monoclinic C6H7NSe3 in P21/m by rVV10 (remark: doubtful) => m_h* (harmonic average over directions) 1.045 m₀
Pt2AgNiSi4 in Pm, +3% biaxial strain in the (001) plane by MACE-MPA-0 (machine-learned potential) => E(ε) − E(0) 13.81 meV per atom, average in-plane stress (tensile positive) 4.666 GPa
trigonal intermetallic Cd3HfRh8 in P3m1, at the lattice parameters of Mg3HfRh8 by r2SCAN+rVV10+SOC => calculated band gap 0.0 eV
monoclinic lithium lanthanum tantalum oxide LiLa2TaO6 in P21/c by HSE06+BSE (remark: doubtful) => ground-state direct-exciton binding energy 0.854 eV, energy of the first bright exciton 4.991 eV, n(589 nm) with excitonic effects 2.179
rhombohedral scandium zinc aluminum oxide ScZn3AlO6 in R3m, pressurized to 1.5 GPa by r2SCAN => volume 11 A^3/atom
orthorhombic intermetallic FeCoPt in Pnma by PBEsol => mass density 13.80 g/cc, average nearest-neighbor distance ⟨d_NN⟩ 2.538 Å, lattice parameter a 4.479 Å, unit-cell edge length b 4.208 Å, cell length c 7.910 Å, average distance from the Pt site to its 12 nearest neighbors 2.613 Å
orthorhombic gallium tantalum niobium oxide Ga2TaNbO8 in Cmmm, pressurized to 6 GPa by PET-OMat-S (machine-learned potential) => Hill shear modulus 89.61 GPa, VRH-averaged elastic modulus E 236.0 GPa, ν_H 0.317, polycrystalline P-wave velocity 7.011 km/s, polycrystalline shear wave velocity 3.629 km/s, Debye characteristic temperature from elastic data 543.7 K
tetragonal intermetallic MnFe4Pd2Ni in P4/mmm, +1.2% uniaxial strain parallel to [100] by PBEsol => R(589 nm) 63.92 %, index of refraction at 589 nm 2.989, imaginary refractive index (589 nm) 4.151, index of refraction at 193 nm 1.056, imaginary refractive index (193 nm) 1.905
tetragonal intermetallic TiFe2Al in P4/mmm by r2SCAN => E_f -0.2 eV per atom
monoclinic calcium phosphide Ca5P8 in C2/m, (001) biaxial strain, ε = +2% by HSE06 => lattice parameter a 7.053 Å, unit-cell edge length b 12.13 Å, cell length c 7.444 Å, mass density 2.470 g/cc, average nearest-neighbor distance ⟨d_NN⟩ 2.459 Å, shortest center-to-vertex distance in the P coordination polyhedron 2.153 Å [observed: Ca5P8 (C2/m): a = 6.899, b = 11.883 Å (experimental cell quoted from ICSD 74854, on the paper's own axes)]
Cd3Sn2Se3TeS in Cm by r2SCAN => electron effective mass m* 0.40 m₀
Fr2NiH4 in I4/mmm by HSE06 => calculated smallest direct gap 2.665 eV, median energy of optical excitations 9.068 eV
Cu2Ga3Sn in Cmmm by r2SCAN+SOC => density of states within about 0.2 eV of the Fermi energy 0.369 states/eV per atom
monoclinic intermetallic Sr2MgGa3 in Cm by r2SCAN => density of states within about 0.2 eV of the Fermi energy 0.371 states/eV per atom
monoclinic HfTaS2Se2 in C2/m, (100) biaxial strain, ε = -0.75% by HSE06+D3(BJ) => calculated band gap 0.0 eV
monoclinic ordered W0.75Mo0.25N in Cm by BLYP => density of states within about 0.4 eV of the Fermi energy 0.552 states/eV per atom
hexagonal Mg2Ni by r2SCAN => E_f -0.1 eV per atom [observed: formation enthalpy -36.3 kJ/mol, or -0.1254 eV/atom (calorimetry)]
CaB6 in Pm-3m by HSE06 => E_f -0.4 eV per atom [observed: formation enthalpy -28.6 kcal/mol (298 K)]
tetragonal intermetallic Pt5Ni4Au in P4/mmm by r2SCAN+rVV10 (remark: doubtful: it includes the strain energy of another functional's geometry) => E_f -0.1 eV per atom
trigonal PoBiBr in P3m1, +3% [11-20] uniaxial strain, lateral dimensions fixed by r2SCAN+D3(BJ) => electron effective mass m* 0.15 m₀
CaMnF6 in Fm-3m by r2SCAN => volume 17 A^3/atom
D03 Fe3Al, -0.75% uniaxial strain parallel to [110] by MS-B86bl (remark: doubtful: the cells may differ in a second way, such as a distortion that only some of them made, so their differences needn't come from the stated change) => volume 12 A^3/atom
orthorhombic intermetallic Ta6CrMo5 in Immm, biaxially strained by +3% in the (010) plane, cell otherwise fixed by PBEsol => density of states within about 0.4 eV of the Fermi energy 0.878 states/eV per atom, E(ε) − E(0) 46.93 meV per atom, average in-plane stress (tensile positive) 14.58 GPa
Ti4CrN5 in R-3m by PET-OMat-S (machine-learned potential) => elastic stiffness c44 159.8 GPa, ν_H 0.265, polycrystalline P-wave velocity 8.988 km/s, polycrystalline shear wave velocity 5.083 km/s, Debye characteristic temperature from elastic data 796.5 K
orthorhombic ordered Zr0.5Ti1.5Ge in Fmm2, +2.4% [100] uniaxial strain, lateral dimensions fixed by LDA => density of states within about 0.2 eV of the Fermi energy 0.697 states/eV per atom
trigonal intermetallic RuNi2Al3 in P-3m1 by SevenNet-l3i5 (machine-learned potential) => E_f -0.7 eV per atom
β-Sn in I41/amd, +2.4% uniaxial strain along [001], other dimensions held by r2SCAN => density of states within about 0.2 eV of the Fermi energy 0.454 states/eV per atom, mean Fermi velocity ⟨v_F⟩ 12.80 10⁵ m/s, uniaxial stress (tension positive) 1.817 GPa
tetragonal Lu3O4Br in P4/mmm by mTASK => calculated smallest direct gap 4.116 eV
BaSnCl4 in P4/mmm by LDA => elastic stiffness c13 36.30 GPa, elastic stiffness c33 79.34 GPa, elastic stiffness c44 8.71 GPa, ν_H 0.378, polycrystalline P-wave velocity 4.109 km/s, polycrystalline shear wave velocity 1.820 km/s
monoclinic InAl7As7P in Cm by PET-OMat-S (machine-learned potential) => bulk modulus B 66 GPa
tetragonal neptunium rhodium germanide NpRh2Ge2 in I4/mmm by HISS => calculated band gap 0.0 eV
ZnS2O7 in P-1 by vdW-DF2 => calculated smallest direct gap 4.726 eV